Computed values

SrFe2As2 (space group I4/mmm) was studied in HSE06, where its theoretical Eg^dir equals 0.72 eV.

Within r2SCANh, Cu2O(SO4) (space group C2/m) is found to have a ΔEf of -1.15 eV per atom. In experiments on it, the formation enthalpy is -223.8 kcal/mol (single crystal, 298 K).

Within revPBE, skutterudite CeFe4P12 is found to have a magnetic moment of 0.00 μ_B/atom.

Within LDA, Nb2AlC MAX phase (space group P63/mmc) is found to have a G_iso of 125 GPa, a Young's modulus of a randomly oriented polycrystal of 308 GPa, an isotropic Poisson's ratio of 0.232, a single-crystal elastic constant C11 of 342 GPa, a single-crystal elastic constant C12 of 101 GPa and a single-crystal elastic constant C13 of 131 GPa. In the lab, Nb2AlC (P63/mmc) shows a shear modulus of 117 GPa (polycrystal, ultrasonic speeds of sound), a Young's modulus of 286 GPa (polycrystal, ultrasonic speeds of sound) and a Poisson's ratio of 0.21.

rocksalt potassium bromide (space group No. 225) was studied in PBE0, where its single-crystal elastic constant C33 equals 32.7 GPa, its single-crystal elastic constant C44 equals 5.4 GPa and its single-crystal elastic constant C66 equals 5.4 GPa. As measured, it has a C44 of 5 GPa (NaCl type, single crystal).

Within HSE06, Mo2S3 (space group P21/m) is found to have a ΔEf of -0.77 eV per atom. In experiments on it, the formation enthalpy is -406.87 kJ/mol (298 K).

γ-caesium lead iodide (space group No. 62) was studied in revTPSS, where its unit-cell edge length a equals 9.084 Å, its lattice parameter b equals 12.595 Å and its lattice parameter c equals 8.599 Å. As measured, it has a = 10.45, b = 4.796, c = 17.76 Å (295 K, diffraction, on the paper's own axes).

Within BLYP, monoclinic Ge2 Na2 S6 Zn1 (space group No. 9) (remark: it relaxed far from the starting structure) is found to have a ΔEf of -0.76 eV per atom.